First-principles data

| Crystal | Symmetry | Theory | Remark | Result | measured |
|---|---|---|---|---|---|
| Fe4 O12 Sm3 Th1 | No. 6 | HSE06 | 4f moments left out | largest atom-resolved magnetic moment 3.94 Bohr magnetons; magnetization 0.03 T; min(E_non-FM) − EFM -58 meV per magnetic atom | - |
| Ge2 Ir2 U1 | No. 129 | r2SCAN | - | largest atom-resolved magnetic moment 2.34 Bohr magnetons; magnetization 0.00 T; abs((N_↑ − N_↓)/(N_↑ + N_↓)) at EF 0.0 %; min(E_non-FM) − EFM -125 meV per magnetic atom | - |
| Co1 F6 O1 V1 | No. 1 | r2SCAN+rVV10 | - | largest atom-resolved magnetic moment 3.05 Bohr magnetons; magnetization 0.00 T; min(E_non-FM) − EFM -62 meV per magnetic atom | - |
| Li1 Mn2 O6 Te1 | No. 7 | PBE | - | largest atom-resolved magnetic moment 2.99 Bohr magnetons; magnetization 0.00 T; min(E_non-FM) − EFM -31 meV per magnetic atom | - |
| C1 Fe2 | No. 136 | PBE | - | largest atom-resolved magnetic moment 1.53 Bohr magnetons; magnetization 1.26 T; abs((N_↑ − N_↓)/(N_↑ + N_↓)) at EF 58 %; min(E_non-FM) − EFM 60 meV per magnetic atom | C1 Fe2 (χ, C2/c): saturation moment per atom = 1.17 μB |
| Cs2 F10 K2 Ni3 | No. 139 | r2SCAN+U | - | largest atom-resolved magnetic moment 1.76 Bohr magnetons; magnetization 0.00 T; min(E_non-FM) − EFM -48 meV per magnetic atom | - |
| AgNi2F6 | P21/c | r2SCAN+rVV10 | - | largest atom-resolved magnetic moment 1.67 Bohr magnetons; magnetization 0.00 T; min(E_non-FM) − EFM -28 meV per magnetic atom | - |
| As2 F7 La3 Mn2 | No. 12 | r2SCAN+U | - | largest atom-resolved magnetic moment 4.34 Bohr magnetons; magnetization 0.00 T; min(E_non-FM) − EFM -215 meV per magnetic atom | - |
| Be1 Fe3 Zr2 | No. 194 | r2SCAN | - | largest atom-resolved magnetic moment 2.32 Bohr magnetons; magnetization 0.00 T; abs((N_↑ − N_↓)/(N_↑ + N_↓)) at EF 0.0 %; min(E_non-FM) − EFM -76 meV per magnetic atom | - |
| Fe2 O4 Sr1 | No. 8 | r2SCAN | - | largest atom-resolved magnetic moment 3.47 Bohr magnetons; magnetization 0.00 T; min(E_non-FM) − EFM -441 meV per magnetic atom | - |
| BeFe2SCl4 | I41/amd | r2SCAN+U | - | largest atom-resolved magnetic moment 3.61 Bohr magnetons; magnetization 0.00 T; min(E_non-FM) − EFM -25 meV per magnetic atom | - |
| B6 Gd1 Re1 Zr1 | No. 51 | r2SCAN | - | largest atom-resolved magnetic moment 6.96 Bohr magnetons; magnetization 0.86 T; abs((N_↑ − N_↓)/(N_↑ + N_↓)) at EF 0.0 %; min(E_non-FM) − EFM 1 meV per magnetic atom | - |
| Al1 Fe1 Mn6 Si2 | No. 4 | r2SCAN | the magnetic order is undecided | largest atom-resolved magnetic moment 3.41 Bohr magnetons; magnetization 0.35 T; abs((N_↑ − N_↓)/(N_↑ + N_↓)) at EF 13 % | - |
| Cl4 Cs1 I1 Ti2 | No. 12 | r2SCAN+U+rVV10 | - | largest atom-resolved magnetic moment 1.50 Bohr magnetons; magnetization 0.00 T; min(E_non-FM) − EFM -74.5 meV per magnetic atom | - |
| B4 Co1 Zr1 | No. 65 | r2SCAN | - | largest atom-resolved magnetic moment 0.47 Bohr magnetons; magnetization 0.00 T; abs((N_↑ − N_↓)/(N_↑ + N_↓)) at EF 0.0 %; min(E_non-FM) − EFM -1 meV per magnetic atom | - |
| Fe1 O4 Tc1 | No. 12 | r2SCAN+U | - | largest atom-resolved magnetic moment 3.89 Bohr magnetons; magnetization 0.74 T; abs((N_↑ − N_↓)/(N_↑ + N_↓)) at EF 100 %; min(E_non-FM) − EFM 50 meV per magnetic atom | - |
| Mn1 Te1 | No. 62 | r2SCAN+rVV10 | - | largest atom-resolved magnetic moment 4.28 Bohr magnetons; magnetization 0.00 T; min(E_non-FM) − EFM -195.9 meV per magnetic atom | Mn1 Te1 (NiAs type, P63/mmc): ordered moment = 5 μB (for Mn) |
| Br2 I1 V1 | No. 2 | r2SCAN+U+rVV10 | the magnetic order is undecided | largest atom-resolved magnetic moment 1.88 Bohr magnetons; magnetization 0.19 T; min(E_non-FM) − EFM 0.0 meV per magnetic atom | - |
| As1 Cu8 O28 P7 | No. 1 | r2SCAN | the magnetic order is undecided | largest atom-resolved magnetic moment 0.72 Bohr magnetons; magnetization 0.00 T; min(E_non-FM) − EFM -21 meV per magnetic atom | - |
| Ag1 Ba2 O6 U1 | No. 139 | r2SCAN+U | - | largest atom-resolved magnetic moment 0.43 Bohr magnetons; magnetization 0.00 T | - |
| rhombohedral La2NiMnO6 | R-3 | r2SCAN+rVV10 | - | largest atom-resolved magnetic moment 2.62 Bohr magnetons; magnetization 0.51 T; min(E_non-FM) − EFM 28 meV per magnetic atom | La2NiMnO6 (double perovskite): ordered moment = 3 μB (ceramic, for Mn, neutron diffraction); La2NiMnO6 (double perovskite, P21/c): saturation moment per atom = 0.496 μB (ceramic, low temperature) |
| Co1 Mn1 Ni2 | No. 123 | r2SCAN | - | largest atom-resolved magnetic moment 3.54 Bohr magnetons; magnetization 1.76 T; abs((N_↑ − N_↓)/(N_↑ + N_↓)) at EF 39 %; min(E_non-FM) − EFM 100 meV per magnetic atom | - |
| Mn5 P2 Se2 | No. 49 | r2SCAN | - | largest atom-resolved magnetic moment 3.94 Bohr magnetons; magnetization 0.00 T; min(E_non-FM) − EFM -499.4 meV per magnetic atom | - |
| FeNi3Al2Si2 | P21 | r2SCAN | - | largest atom-resolved magnetic moment 1.50 Bohr magnetons; magnetization 0.00 T; abs((N_↑ − N_↓)/(N_↑ + N_↓)) at EF 0.0 %; min(E_non-FM) − EFM -44.9 meV per magnetic atom | - |
| Cd1 Gd2 Se4 | No. 122 | r2SCAN | - | largest atom-resolved magnetic moment 6.98 Bohr magnetons; magnetization 0.00 T; min(E_non-FM) − EFM -1 meV per magnetic atom | - |
| Ac1 Fe1 O3 | No. 62 | PBE+U | - | largest atom-resolved magnetic moment 3.82 Bohr magnetons; magnetization 0.00 T; min(E_non-FM) − EFM -295 meV per magnetic atom | - |
| I6 Th1 Ti1 | No. 146 | r2SCAN+rVV10 | the magnetic order is undecided | largest atom-resolved magnetic moment 1.57 Bohr magnetons; magnetization 0.00 T; min(E_non-FM) − EFM 0.0 meV per magnetic atom | - |
| Ag2 O1 | No. 166 | PBE | - | largest atom-resolved magnetic moment 0.30 Bohr magnetons; magnetization 0.11 T; abs((N_↑ − N_↓)/(N_↑ + N_↓)) at EF 66 %; min(E_non-FM) − EFM 7 meV per magnetic atom | - |
| P1 Pt1 Sc5 | No. 156 | r2SCAN | - | largest atom-resolved magnetic moment 0.56 Bohr magnetons; magnetization 0.07 T; abs((N_↑ − N_↓)/(N_↑ + N_↓)) at EF 6 %; min(E_non-FM) − EFM 4 meV per magnetic atom | - |
| Br5 Mn1 Pd1 Rb1 | No. 11 | r2SCAN+U+rVV10 | - | largest atom-resolved magnetic moment 4.53 Bohr magnetons; magnetization 0.00 T; min(E_non-FM) − EFM -10.3 meV per magnetic atom | - |
| Co1 O1 | No. 129 | r2SCAN+U+rVV10 | - | largest atom-resolved magnetic moment 2.50 Bohr magnetons; magnetization 0.00 T; min(E_non-FM) − EFM -73 meV per magnetic atom | Co1 O1 (Fm-3m): ordered moment = 3.98 μB (for Co) |
| Cs2Co2O5 | P321 | r2SCAN+U | - | largest atom-resolved magnetic moment 2.79 Bohr magnetons; magnetization 0.00 T; min(E_non-FM) − EFM -502 meV per magnetic atom | - |